Compound  Space group  Case  Method  Remark  Result  experiment
zincblende HfC  -  -  DFT-LDA  -  ν_VRH 0.432  HfC (Fm-3m): Poisson's ratio = 0.16
OsS2  Pa-3  on the lattice of FeS2  r2SCAN meta-GGA  -  ν_VRH 0.283; polycrystalline longitudinal sound velocity 7.622 km/s; aggregate shear-wave velocity VS 4.194 km/s; ΘD (elastic) 589.7 K  -
B2 CoAl  Pm-3m  -  DFT (PBE)  -  ν_VRH 0.246; polycrystalline longitudinal sound velocity 7.282 km/s; aggregate shear-wave velocity VS 4.228 km/s; ΘD (elastic) 616.0 K  Debye temperature = 630 K (calorimetric, adiabatic low-temperature calorimetry)
Mg3SSeTe  P3m1  -  DFT (PBE)  doubtful  ν_VRH 0.338  -
TlCaF3  Pm-3m  -  r2SCAN meta-GGA  -  ν_VRH 0.302; polycrystalline longitudinal sound velocity 4.087 km/s; aggregate shear-wave velocity VS 2.175 km/s; ΘD (elastic) 278.0 K  -
BaSrZr2O6  Fm-3m  -  DFT (PBEsol)  -  ν_VRH 0.254; polycrystalline longitudinal sound velocity 7.101 km/s; aggregate shear-wave velocity VS 4.079 km/s; ΘD (elastic) 554.6 K  -
rocksalt KCl  Fm-3m  -  DFT (PBE)  -  ν_VRH 0.262; polycrystalline longitudinal sound velocity 3.873 km/s; aggregate shear-wave velocity VS 2.201 km/s; ΘD (elastic) 228.3 K  Poisson's ratio = 0.28 (rock salt, 298 K, Hill average from single-crystal elastic constants, ultrasonic pulse), longitudinal speed of sound = 4.11 km/s (sylvite, polycrystal, pore-free evaporite rock, mean value), transverse speed of sound = 2.175 km/s (295 K, Voigt-Reuss-Hill average of measured elastic constants), Debye temperature = 227 K (from elastic constants)
rock-salt InN  Fm-3m  on the lattice of ScN  DFT (PBEsol)  -  ν_VRH 0.292; polycrystalline longitudinal sound velocity 7.214 km/s; aggregate shear-wave velocity VS 3.907 km/s; ΘD (elastic) 581.5 K  unstrained InN (wurtzite, P63mc): Debye temperature = 660 K (calorimetric, calorimetry)